Q: What does DFT-LDA give for VPt3 (space group Pm-3m) (at 6 GPa)?
A: The net magnetization is 0.3 μ_B/atom.
Experiment gives VPt3 (Pm-3m) at ambient pressure a saturation moment per atom of 0.025 μB (4.2 K, high-field magnetization to 150 kOe).

Q: What does HSE give for V3GeO8 (space group Immm)?
A: The net magnetization is 0.2 μ_B/atom.

Task: estimate the r²SCAN result for CrPd2Ag (space group P4/mmm) (under 16 GPa pressure).
Answer: net magnetization 0.9 μ_B/atom

Q: What does r²SCAN give for Fe3Ge (space group Pm-3m) (+2% biaxial strain in the (001) plane)?
A: The net magnetization is 2.0 μ_B/atom.
In the lab, unstrained Fe3Ge (cubic L1_2 (ε1), Pm-3m) shows a saturation moment per atom of 1.65 μB (0 K).

Task: estimate the BEEF-vdW result for Sc3CoRh2Pt6 (space group C2/m).
Answer: net magnetization 0.2 μ_B/atom

Q: What does DFT-LDA give for UPt (space group Cmcm) (+1.2% isotropic strain within the (001) plane) (remark: doubtful: a label or description may not fit the structure that was computed)?
A: The net magnetization is 0.3 μ_B/atom.
In experiments on unstrained UPt (CrB type, Cmcm), the saturation moment per atom is 0.1 μB (approximate, magnetization).

Q: What does DFT-LDA give for CrAu3 (space group Pm-3m) (+1% isotropic strain within the (001) plane)?
A: The net magnetization is 1.1 μ_B/atom.

Q: What does optB86b-vdW give for PuSb (space group P4/mmm)?
A: The net magnetization is 2.9 μ_B/atom.
In the lab, PuSb (Fm-3m) shows a net moment of 0.335 μB/atom (by magnetisation measurements).

Q: What does DFT-LDA give for NpCo2 (space group Fd-3m) (under biaxial strain of +2.25% in the (001) plane, other dimensions fixed)?
A: The net magnetization is 0.7 μ_B/atom.

Q: What does PBEsol+SOC give for Li2ReBr6 (space group P-31m) (remark: not the ground state)?
A: The net magnetization is 0.3 μ_B/atom.

Task: estimate the BEEF-vdW result for Sr2RuAlO6 (space group Fm-3m) (+2% isotropic strain within the (001) plane) (remark: not the ground state).
Answer: net magnetization 0.3 μ_B/atom

Q: What does MVS give for Li3CuF6 (space group R3) (fixed Li3AgF6 cell) (remark: doubtful: the cells may be in different spin or electronic states, so their differences needn't come from the stated change)?
A: The net magnetization is 0.2 μ_B/atom.

Q: What does r²SCAN give for Mn3STe2 (space group P3m1)?
A: The net magnetization is 2.5 μ_B/atom.

Q: What does HSE give for Ag2AlFeCl6I2 (space group P1) (spins antiparallel between neighbouring (010) planes)?
A: The net magnetization is 0.0 μ_B/atom.

Q: What does PBEsol+SOC give for rock-salt CoO (space group Fm-3m) (-1.6% isotropic strain within the (110) plane) (remark: not the ground state)?
A: The net magnetization is 1.3 μ_B/atom.

Q: What does HSEsol give for PbMoF6 (space group I4/m)?
A: The net magnetization is 0.2 μ_B/atom.

Q: What does TM give for UFe2Ge2 (space group I4/mmm) (under uniaxial strain of +1% in the [001] direction)?
A: The net magnetization is 0.0 μ_B/atom.

Q: What does r2SCAN+SOC give for MoAu4 (space group C2/m)?
A: The net magnetization is 0.0 μ_B/atom.

Q: What does HSE give for Y2Co4Si3P (space group P4mm) (FM ordering)?
A: The net magnetization is 0.1 μ_B/atom.

Task: estimate the r2SCAN-L result for La2FeO4 (space group I4/mmm).
Answer: net magnetization 0.4 μ_B/atom

Q: What does MS1 give for Fe3Ni (space group P2/m) (under uniaxial strain of +2% in the [100] direction)?
A: The net magnetization is 2.2 μ_B/atom.

Task: estimate the r2SCAN+rVV10 result for FeV2TeS5 (space group Cm) (fixed FeNb2TeS5 cell) (remark: doubtful).
Answer: net magnetization 0.2 μ_B/atom

Q: What does r²SCAN give for CrPd3 (space group I4/mmm)?
A: The net magnetization is 0.8 μ_B/atom.

Task: estimate the HSE result for Ag4Co (space group Ibam) (+1.5% uniaxial strain along [100]).
Answer: net magnetization 0.4 μ_B/atom